{"formula": "KNa2TlBrCl3", "sg": "#6", "case": "(001) biaxial strain, ε = -3%", "xc": "r²SCAN", "volume per atom [Å^3/atom]": 27.1}
{"formula": "ScTiMn4", "sg": "#216", "xc": "PBEsol", "elastic tensor component C44 [GPa]": 49.53, "max. atomic spin moment m_s [Bohr magnetons]": 0.452, "ν_H": 0.399, "longitudinal wave speed c_L in a polycrystal [km/s]": 6.222, "speed of sound (shear waves, polycrystal) [km/s]": 2.553, "elastic Debye temperature θ_D [K]": 367.7}
{"formula": "Sc2ZrPdPt2", "sg": "C2/c", "case": "-1% biaxial strain in the (001) plane", "xc": "HSE06", "theoretical electronic band gap [eV]": 0.00}
{"formula": "Rh2NiGe", "sg": "#123", "xc": "PBEsol", "formation energy [eV atom⁻¹]": -0.29}
{"formula": "AuSnAs", "sg": "R3m", "xc": "HLE16", "remark": "doubtful", "average high-frequency dielectric constant": 10.24, "n_avg (long-wavelength limit, mean over directions)": 3.201}
{"formula": "Y2LaInO", "sg": "#123", "case": "lattice fixed to that of Y2ScInO", "xc": "PBEsol", "ρ_ph(300 K) in the ab plane [μΩ-cm]": 20.29, "λ": 0.340, "average distance an electron travels between collisions at room temperature [nm]": 7.566}
{"formula": "lithium aluminate", "sg": "#122", "measured": "LiAlO2 (P41212): volume 10.43 Å³/atom (345 K, diffraction)", "xc": "MS-B86bl", "volume per atom [Å^3/atom]": 10.4}
{"formula": "Ba3As2P", "sg": "#189", "xc": "r²SCAN+D3(BJ)", "formation energy [eV atom⁻¹]": -1.29}
{"formula": "ordered Hf0.5Zr0.5S2", "sg": "#10", "xc": "HSE06+D3", "cell length a [angstrom]": 6.303, "b lattice parameter [angstrom]": 3.639, "unit-cell edge length c [angstrom]": 12.31, "crystallographic density D_x [g/cm3]": 4.747, "avg. NN distance r_NN [angstrom]": 2.536, "β angle of the conventional unit cell [deg]": 99.66}
{"formula": "strontium metasilicate", "sg": "#221", "measured": "SrSiO3 (C2/c): formation enthalpy -389.8 kcal/mol (298 K)", "xc": "HSE06", "formation energy [eV atom⁻¹]": -2.82}
{"formula": "ZrAgInAl", "sg": "#47", "xc": "r²SCAN", "formation energy [eV atom⁻¹]": -0.33}
{"formula": "Ti4AuSiN2", "sg": "#187", "xc": "HSE12s+SOC", "theoretical electronic band gap [eV]": 0.00}
{"formula": "BaSrLuAsO6", "sg": "#216", "xc": "mBEEF", "formation energy [eV atom⁻¹]": -2.85}
{"formula": "Ti3Ru2Au", "sg": "#123", "xc": "optB88-vdW", "remark": "doubtful: it includes the strain energy of another functional's geometry", "formation energy [eV atom⁻¹]": -0.61}
{"formula": "LaPtCuGa", "sg": "#160", "xc": "vdW-DF-cx", "formation energy [eV atom⁻¹]": -0.67}
{"formula": "InGa5As6", "sg": "#157", "case": "+1.5% axial strain in the [11-20] direction", "xc": "MACE-MPA-0 (machine-learned potential)", "remark": "without LO-TO splitting", "top zone-centre optical mode [cm-1]": 245}